## HgTe (P3221)
r2SCAN+D4 results
remark: doubtful: it includes the strain energy of another functional's geometry
ΔE (vs. P3121 phase): -0.13 meV/atom

## hexagonal Ni3P (#194)
revPBE results
mean density of states in a window of roughly ±0.2 eV centred on E_F: 0.825 states/eV per atom

## MnVAs2Br2 (Pm)
PBEsol results
net magnetization: 0.66 μ_B/atom

## tetragonal ErVO4 (#119)
MACE-MPA-0 (machine-learned potential) results
average volume per atom: 13.7 A^3/atom
measured: ErVO4 (I41/amd): volume = 13.17 Å³/atom (diffraction)

## SnGeS2Se2, atomically thin sheet, uniaxial strain ε_xx = -1%, x ∥ shortest lattice vector
PBEsol results
electron affinity (EA): 5.51 eV

## trigonal W3MoSe5Te3 (#156)
rev-vdW-DF2 results
remark: doubtful
harmonic average of the effective mass of holes over crystal directions: 1.255 m₀

## monoclinic Ni3Sn2Sb2 (#12), -1% (001) biaxial strain
PBEsol results
mean density of states in a window of roughly ±0.2 eV centred on E_F: 0.439 states/eV per atom

## SrBiCuS3 (Cmcm)
AM05 results
remark: without LO-TO splitting
maximum zone-center phonon frequency (no LO-TO splitting): 275 1/cm

## orthorhombic Ag5AuSn2 (#38)
PW91 results
mean density of states in a window of roughly ±0.2 eV centred on E_F: 0.268 states/eV per atom

## tetragonal BaAl2SnO6 (#123), under an applied pressure of 4 GPa
PBEsol results
a-axis length: 3.771 Å
unit-cell parameter c: 7.335 Å
density ρ: 6.463 g/cm3
mean NN distance: 1.996 Å
minimum distance from Sn to its nearest neighbors: 2.479 Å
longest Sn bond length in the first coordination shell: 2.667 Å

## rhombohedral ZnIrP2 (#160)
PET-OMat-S (machine-learned potential) results
average volume per atom: 19.3 A^3/atom

## Cu2Ge2Se3Te (Pm)
rev-vdW-DF2 results
E_f: -0.11 eV atom⁻¹

## NbWO5 (Amm2)
CHGNet 0.3.0 (machine-learned potential) results
average volume per atom: 14.3 A^3/atom

## monoclinic SiGe (#6)
r²SCAN results
average volume per atom: 21.4 A^3/atom

## orthorhombic MnS2 (#58), uniaxial strain ∥ [100]: +0.75%
AM05 results
calculated electronic band gap: 0.00 eV
measured: unstrained MnS2 (Pa-3): band gap = 2.0 eV (approximate value quoted from Zhou et al.)

## trigonal Sn2SSeTe2 (#156)
LDA results
mean density of states in a window of roughly ±0.2 eV centred on E_F: 0.455 states/eV per atom

## tetragonal HfTiN2 (#123)
PBE results
average volume per atom: 10.8 A^3/atom

## HfS2, atomically thin sheet
LDA results
harmonic average of the effective mass of holes over crystal directions: 0.227 m₀

## monoclinic Co5Ge2Si3 (#12), ε_biax = +1.5% in the (001) plane, all other strains zero
PBEsol results
mean NN distance: 2.356 Å
minimum distance from Ge to its nearest neighbors: 2.333 Å
longest Ge bond length in the first coordination shell: 2.747 Å

## Al4SbPAs2 (Pm), +1.5% uniaxial strain along [001]
PBE results
strain energy: 1.719 meV/atom
axial stress under uniaxial loading (tensile positive): 1.510 GPa

## trigonal In3NAsSb (#156), under an applied pressure of 1.5 GPa
PBEsol results
average volume per atom: 24.8 A^3/atom

## MnP-type NiGe, -1% (010) biaxial strain
MACE-MPA-0 (machine-learned potential) results
strain energy: 0.935 meV/atom
mean in-plane stress (negative in compression): -1.078 GPa

## hexagonal ZrSiC2 (#186)
HSEsol results
calculated electronic band gap: 1.24 eV

## CaInAs (P63/mmc)
PET-MAD-S 1.6 (machine-learned potential) results
elastic constant C11: 46.19 GPa
elastic constant C12: 69.43 GPa
elastic constant C13: 20.66 GPa
elastic constant C33: 49.02 GPa
elastic constant C44: 13.52 GPa

## WSiC2 (Pmn21), +2.25% biaxial strain in the (010) plane, other dimensions held
PBEsol results
mean density of states in a window of roughly ±0.2 eV centred on E_F: 0.476 states/eV per atom
strain energy: 17.79 meV/atom
mean in-plane stress (negative in compression): 10.67 GPa

## rock-salt SrS (Fm-3m), at 4.5 GPa
TASK results
average electron effective mass: 0.41 m₀

## rock-salt BaO
PET-OMAD-S (machine-learned potential) results
average volume per atom: 20.9 A^3/atom

## hexagonal GaCrP (#189), under uniaxial strain of +1.6% in the [1-100] direction, other dimensions fixed
RPBE results
mean density of states in a window of roughly ±0.2 eV centred on E_F: 0.718 states/eV per atom
electron spin polarization in an energy window around E_F: -3.19 %
max. atomic spin moment m_s: 0.932 μ_B

## rutile GeO2 (P42/mnm)
GW (G₀W₀@PBE) results
calculated electronic band gap: 4.05 eV
measured: band gap = 4.68 eV (rutile)

## W2Ni (Fm-3m)
LDA results
calculated electronic band gap: 0.00 eV

## Al3AsSb2 (I-4m2)
WC results
average electron effective mass: 0.12 m₀

## orthorhombic MnCoPd2 (#47)
PET-OMat-S (machine-learned potential) results
average volume per atom: 14.0 A^3/atom